GW (G₀W₀@PBE) run on Ga₄TeSe₂S (space group Cm), +2.4% biaxial strain in the (001) plane finished: calculated energy gap = 1.04 eV
HSE03 run on Ba₂RuTaO₆ (space group P4/mmm) finished: net magnetic moment μ = 0.11 Bohr magnetons per atom
GGA-PBE run on In4Ga3PAs6 (space group R3m), -0.5% uniaxial strain along [0001] finished: length of lattice vector a = 4.227 Å, cell parameter along the c axis = 72.18 Å, mass density = 5.125 g cm⁻³, mean NN distance = 2.544 Å, shortest center-to-vertex distance in the In coordination polyhedron = 2.570 Å, longest In–neighbour distance in the first coordination sphere = 2.669 Å
GGA-PBEsol run on RuPd₂NiGe₂ (space group P4̄m2), +0.5% biaxial strain in the (001) plane finished: atomic volume = 14.2 A^3/atom
RPBE run on Pt₃Cd₃Ga₂ (space group Pmm2), at 16 GPa finished: DOS near EF (about ±0.2 eV) = 0.323 states/eV per atom
GGA-PBE run on PbTiO₃ (space group Amm2) finished: atomic volume = 13.1 A^3/atom [experiment: PbTiO3 (P4mm): volume 12.67 Å³/atom (158 K, diffraction)]
GGA-PBE run on MnAs (space group P6₃/mmc), started as wurtzite (remark: not the ground state) finished: net magnetic moment μ = 1.63 Bohr magnetons per atom [experiment: saturation moment per atom 1.7 μB (NiAs type, 0 K)]
GGA-PBEsol run on LuCo₄P₂ (space group P4₂/mnm) finished: atomic volume = 11.8 A^3/atom